Calculated properties

1. triclinic Ag₂Mo₂O₇: r2SCAN+D4 atomic volume 13.0 A^3/atom [experiment: volume = 13.37 Å³/atom (diffraction)]
2. gamma-CuI [F-43m]: PET-MAD (a learned potential that was trained on r2SCAN), at its own relaxed structure and not DFT's atomic volume 27.1 A^3/atom [experiment: volume = 29.08 Å³/atom (diffraction)]
3. sodium aluminum oxide (NaAl₁₁O₁₇) [P6₃/mmc, no. 194]: HSE06+D3 atomic volume 10.3 A^3/atom [experiment: volume = 10.53 Å³/atom (diffraction)]
4. manganese boride (MnB₄) [P2₁/c, no. 14]: BEEF-vdW atomic volume 7.2 A^3/atom [experiment: MnB4 (C2/m): volume = 7.33 Å³/atom (diffraction)]
5. TaCl4 [C2/m]: revPBE+D3 atomic volume 24.0 A^3/atom [experiment: volume = 24.57 Å³/atom (diffraction)]
6. fluorite-type PrH₂: revTPSS atomic volume 14.1 A^3/atom [experiment: volume = 13.80 Å³/atom (diffraction)]
7. CsLiSO₄ [Pnma, no. 62]: r2SCAN+rVV10 atomic volume 15.7 A^3/atom [experiment: volume = 16.19 Å³/atom (diffraction)]
8. B1 SrTe: PBE0 atomic volume 37.5 A^3/atom
9. rock-salt KBr: r2SCAN-L atomic volume 35.4 A^3/atom [experiment: volume = 35.69 Å³/atom (diffraction)]
10. chalcopyrite CdSnAs₂: r2SCAN atomic volume 28.4 A^3/atom
11. cesium dysprosium cadmium selenide (CsDyCdSe₃) [Cmcm, no. 63]: HSEsol atomic volume 30.7 A^3/atom [experiment: volume = 31.00 Å³/atom (153 K, diffraction)]
12. rhenium boride (ReB₄) [P6₃/mmc, no. 194]: r2SCAN+D3 atomic volume 7.9 A^3/atom
13. β-K2SO4-type Ba₂SiO₄: BEEF-vdW atomic volume 16.6 A^3/atom [experiment: volume = 15.84 Å³/atom (diffraction)]
14. schafarzikite (FeSb₂O₄): optB88-vdW atomic volume 15.6 A^3/atom [experiment: volume = 15.60 Å³/atom (diffraction)]
15. antifluorite Mg₂Pb: SCAN atomic volume 26.4 A^3/atom [experiment: volume = 26.62 Å³/atom (diffraction)]
16. YAG (Y₃Al₅O₁₂) [Ia3̄d, no. 230]: r2SCAN atomic volume 10.8 A^3/atom [experiment: volume = 10.83 Å³/atom (diffraction)]
17. Heusler Cu₂MnIn: AM05 atomic volume 14.1 A^3/atom [experiment: volume = 15.02 Å³/atom (diffraction)]
18. spinel HgIn₂S₄: vdW-DF3-opt2 atomic volume 23.5 A^3/atom [experiment: volume = 22.57 Å³/atom (diffraction)]
19. Rb2ZrF6 [P-3m1]: r2SCAN atomic volume 17.2 A^3/atom [experiment: volume = 17.60 Å³/atom (diffraction)]
20. Sc-Al compound Sc₂Al [P6₃/mmc, no. 194]: MACE-MPA-0 (a learned potential that was trained on PBE), at its own relaxed structure and not DFT's atomic volume 21.2 A^3/atom
21. zirconium tin sulfide (ZrSnS₃) [Pnma, no. 62]: LDA atomic volume 22.2 A^3/atom [experiment: volume = 23.63 Å³/atom (295 K, diffraction)]
22. NaCl-type SrO: PBEsol atomic volume 16.9 A^3/atom [experiment: volume = 17.19 Å³/atom (298 K, diffraction)]
23. YbAgGe [P-62m]: BEEF-vdW atomic volume 21.8 A^3/atom [experiment: volume = 19.81 Å³/atom (diffraction)]
24. tetragonal KO₂: MACE-MPA-0 (a learned potential that was trained on PBE), at its own relaxed structure and not DFT's atomic volume 18.1 A^3/atom [experiment: volume = 18.16 Å³/atom (diffraction)]